{"formula": "TiTaCo4Ni2", "sg": "Pmm2, #25", "xc": "PBEsol", "crystallographic density Dx [g/cm^3]": 10.59, "⟨dNN⟩ [Å]": 2.496, "unit-cell edge length a [Å]": 3.574, "unit cell dimension b [Å]": 3.617, "c lattice constant [Å]": 7.058, "average nearest-neighbor distance at the 12-coordinate Ni site [Å]": 2.536}
{"formula": "tenorite (CuO)", "xc": "r2SCAN", "volume [Å^3/atom]": 10.8, "experiment": "volume 10.13 Å³/atom (diffraction)"}
{"formula": "Cd3Zn2Se4Te", "sg": "Imm2", "xc": "SevenNet-l3i5+D3(BJ) (machine-learned potential)", "volume [Å^3/atom]": 27.1}
{"formula": "BeCdSiO4", "sg": "I-4, #82", "xc": "r2SCAN", "effective mass of electrons [m0]": 0.43}